DFT results

Formula & Symmetry & Case & measured & Functional & Result \\
\hline
TlBr2I & P63/mmc & S substituting for I, 1 in 8 & - & DFT (r2SCAN) & lattice parameter a 5.189 Å; c 16.27 Å; average distance from the dopant site to its 2 nearest neighbors 2.434 Å; ΔV/V (per-atom volumes) -4.540 % \\
Fe2AlB2 & Cmmm & Zn substituting for Al, 20% Zn & - & DFT (PBEsol) & lattice parameter a 2.888 Å; lattice constant b 10.99 Å; c 2.805 Å; average distance from the dopant site to its 2 nearest neighbors 2.241 Å; ΔV/V (per-atom volumes) 0.314 % \\
HgInCl & I4/mmm, tetragonal & - & - & r²SCAN+rVV10 & lattice parameter a 4.353 Å; c 17.49 Å \\
monoclinic fergusonite LuNbO4 & - & Gd substituting for Lu, 1 of 4 replaced & - & DFT (PBEsol) & lattice parameter a 6.973 Å; lattice constant b 10.84 Å; c 5.042 Å; average distance from the dopant site to its 8 nearest neighbors 2.357 Å; ΔV/V (per-atom volumes) 1.550 % \\
Cs2PdHgCl6 & I4/mmm & K substituting for Cs, 1 in 6 & - & DFT (r2SCAN) & lattice parameter a 7.468 Å; c 10.71 Å; average distance from the dopant site to its 12 nearest neighbors 3.733 Å; ΔV/V (per-atom volumes) -0.997 % \\
Pd2NiSn4 & R-3m & - & - & DFT (r2SCAN) & lattice parameter a 4.211 Å; c 27.65 Å \\
post-perovskite CaIrO3 & - & - & a = 3.145, b = 9.864, c = 7.298 Å (295 K, synchrotron powder X-ray diffraction, on the paper's own axes) & DFT (r2SCAN) & lattice parameter a 3.186 Å; lattice constant b 9.794 Å; c 7.298 Å; density ρ 8.174 g/cm3; mean NN distance 2.079 Å; mean nearest-neighbour (NN) distance of iridium for a coordination number of 6 2.025 Å \\
Pt3In7 & Im-3m & Li substituting for In (4-fold site), 1 in 28 & - & DFT (r2SCAN) & lattice parameter a 9.486 Å; average distance from the dopant site to its 4 nearest neighbors 2.843 Å; ΔV/V (per-atom volumes) -0.551 % \\
AlB2-type UB2 & - & La substituting for U, 1 of 12 replaced & - & DFT (r2SCAN) & lattice parameter a 3.094 Å; c 4.049 Å; average distance from the dopant site to its 12 nearest neighbors 2.745 Å; ΔV/V (per-atom volumes) 1.810 % \\
WPt2 & Immm & In substituting for Pt, 5.56% In & - & DFT (r2SCAN) & lattice parameter a 2.778 Å; lattice constant b 3.987 Å; c 8.313 Å; average distance from the dopant site to its 12 nearest neighbors 2.826 Å; ΔV/V (per-atom volumes) 1.158 % \\
α-TiCr2 & - & La substituting for Ti, 1 of 8 replaced & - & DFT (r2SCAN) & lattice parameter a 6.897 Å; average distance from the dopant site to its 16 nearest neighbors 2.960 Å; ΔV/V (per-atom volumes) 3.284 % \\
Hf2Zr5TaN8 & P1 & - & - & DFT (r2SCAN) & lattice parameter a 6.295 Å; lattice constant b 6.308 Å; c 9.971 Å \\
ReO3-type ScF3 & - & Pb substituting for Sc, 1 of 8 replaced & - & hybrid DFT (HSE06) & lattice parameter a 4.026 Å; average distance from the dopant site to its 6 nearest neighbors 2.197 Å; ΔV/V (per-atom volumes) -0.600 % \\
Ti2GaC MAX phase & P63/mmc, hexagonal & Hf substituting for Ti, 1 of 16 replaced & - & DFT (r2SCAN) & lattice parameter a 3.083 Å; c 13.39 Å; average distance from the dopant site to its 3 nearest neighbors 2.214 Å; ΔV/V (per-atom volumes) 1.246 % \\
BaPtSnGe2 & I4mm & Pd substituting for Pt, 1 in 5 & - & DFT (r2SCAN) & lattice parameter a 4.730 Å; c 10.52 Å; average distance from the dopant site to its 5 nearest neighbors 2.601 Å; ΔV/V (per-atom volumes) 0.158 % \\
SrZn5 & P6/mmm, hexagonal & In substituting for Zn (6-fold site), 1 of 30 replaced & - & DFT (r2SCAN) & lattice parameter a 5.504 Å; c 4.234 Å; average distance from the dopant site to its 6 nearest neighbors 2.744 Å; ΔV/V (per-atom volumes) 1.738 % \\
MnPtCu2 & I4/mmm, tetragonal & - & - & DFT (r2SCAN) & lattice parameter a 3.738 Å; c 7.576 Å; density ρ 11.83 g/cm3; mean NN distance 2.643 Å; shortest nearest-neighbor distance 2.643 Å \\
AgZnBi & C2/m, monoclinic & - & - & DFT (PBEsol) & lattice parameter a 8.160 Å; lattice constant b 4.579 Å; c 7.898 Å \\
LaSbO4 & C2/c, monoclinic & P substituting for O (4-fold site), 1 of 16 replaced & - & DFT (PBEsol) & lattice parameter a 7.188 Å; lattice constant b 11.29 Å; c 5.236 Å; average distance from the dopant site to its 2 nearest neighbors 2.440 Å; ΔV/V (per-atom volumes) 4.613 % \\
RbNbCl6 & R-3m, rhombohedral & - & - & hybrid DFT (HSE06) & lattice parameter a 10.01 Å; c 8.743 Å \\
WMoS3Se & Pmc21, orthorhombic & Br substituting for S (site 3 of 3), 1 of 12 replaced & - & r²SCAN+D3(BJ) & lattice parameter a 3.216 Å; lattice constant b 5.550 Å; c 12.71 Å; average distance from the dopant site to its 3 nearest neighbors 2.649 Å; ΔV/V (per-atom volumes) 1.633 % \\
La3PSe2 & P-3m1, trigonal & - & - & DFT (r2SCAN) & lattice parameter a 4.301 Å; c 10.59 Å \\
In2PAs & P4/mmm, tetragonal & - & - & DFT (r2SCAN) & lattice parameter a 3.952 Å; c 5.590 Å \\
As2Se3 & C2/m, monoclinic & Ti substituting for As (6-fold site), doped with 12.5% titanium & - & r²SCAN+rVV10 & lattice parameter a 13.60 Å; lattice constant b 3.736 Å; c 9.471 Å; average distance from the dopant site to its 6 nearest neighbors 2.617 Å; ΔV/V (per-atom volumes) -0.729 % \\